1. trigonal Co3Ni4Si4 (P3m1): MACE-MPA-0 (machine-learned potential) ΔE_f -0.44 eV per atom
2. Sn2SSe (Amm2): HSE06@PBE (remark: doubtful) calculated direct band gap 1.284 eV
3. monoclinic B4Co3Fe5 (Cm): DFT (LDA) a-axis lattice constant 6.930 Å, unit cell dimension b 4.093 Å, length of lattice vector c 6.990 Å, crystal density 8.365 g/cm³, mean nearest-neighbour distance 2.075 Å, ∠(a, c) of the conventional cell 90.21 deg
4. Pd3Te (Fm-3m): DFT (LDA) D(E) averaged from about 0.2 eV below to about 0.2 eV above E_F 0.430 states/eV per atom, Fermi velocity averaged over the Fermi surface 6.862 10⁵ m/s
5. monoclinic GeO4Si (Cc): rigid-ion Morse (force field) volume per atom 15.1 Å^3/atom
6. NbMoS4, sheet: DFT-r2SCAN D(E) averaged from about 0.2 eV below to about 0.2 eV above E_F 0.433 states/eV per atom
7. trigonal AgOTeY (P3m1): DFT-PBEsol D(E) averaged from about 0.2 eV below to about 0.2 eV above E_F 0.306 states/eV per atom, Fermi velocity averaged over the Fermi surface 3.114 10⁵ m/s
8. marcasite-type P2Ru (Pnnm), at 4 GPa: DFT-PBE volume per atom 14.4 Å^3/atom [measured: P2Ru (Pnnm) at ambient pressure: volume 14.42 Å³/atom (diffraction)]